| Formula | Space group | Functional | Remark | Enthalpy of formation [eV/atom] | lab value |
|---|---|---|---|---|---|
| RuGa2 | Fddd, no. 70 | mBEEF | doubtful: it includes the strain energy of another functional's geometry | -0.50 | formation enthalpy = -123 kJ/mol (give or take 0.017, by direct synthesis calorimetry) |
| V3GaC | Cmcm, no. 63 | DFT (PBEsol) | - | -0.48 | - |
| ZrSnS4 | Imma | DFT (PBEsol) | - | -0.93 | - |
| inverse Heusler Fe2CoAl | - | optB88-vdW | doubtful: it includes the strain energy of another functional's geometry | -0.25 | - |